Computed values

Co3Fe5 (I4/mmm), (100) face, t_film = 7.9 Å by HSE06 hybrid DFT → calculated band gap E_g 0.00 eV
CuNbO3 (P-1) by DFT (PBEsol) → calculated band gap E_g 1.24 eV [experiment: CuNbO3 (phase not stated): band gap = 2.0 eV (approximate)]
Fe2Ge2Yb (I4/mmm), (100) face, t_film = 5.8 Å by HISS → calculated band gap E_g 0.00 eV [experiment: bulk Fe2Ge2Yb (I4/mmm): band gap = 0 eV (a metal, no gap)]
NbSe2Te2Zr (C2/m) by r2SCAN+D3(BJ) → calculated band gap E_g 0.00 eV
AlInS3 (Cmc2_1) by HSE06+D3(BJ) → calculated band gap E_g 3.05 eV
Au2Ni (C2/m), (001) face, t_film = 13.4 Å by HISS → calculated band gap E_g 0.00 eV
Zr2TiS3Se3 (Cm), sheet, 2 layers by HSE06+D3 → calculated band gap E_g 0.91 eV
Ag2CdI4 (I-42m) by HSE06 hybrid DFT → calculated band gap E_g 2.97 eV
Bi2CaO4 (Fdd2), (010) face, t_film = 6.0 Å by DFT-LDA → calculated band gap E_g 2.31 eV
CaInClBr2 (Cmcm) by HISS → calculated band gap E_g 4.25 eV
Ag2AlCu (C2/m) by HSE06 hybrid DFT → calculated band gap E_g 0.00 eV
Ti2InN (P63/mmc), (10-10) surface, 10.6 Å film by HSE06 hybrid DFT → calculated band gap E_g 0.00 eV [experiment: bulk Ti2InN (Cr2AlC type, P63/mmc): band gap = 0 eV (a metal, no gap)]
Co6Ge4ScSi2 (P6/mmm), (10-11) face, t_film = 11.2 Å by DFT-LDA → calculated band gap E_g 0.00 eV
CdGe2O6Sn (C2/c) by HISS → calculated band gap E_g 2.53 eV
AuInSn2 (R3m), (11-20) surface, 6.5 Å film by rMS-RPBEl → calculated band gap E_g 0.00 eV
Ba3SeTe2 (P-3m1) by r2SCAN0 → calculated band gap E_g 3.21 eV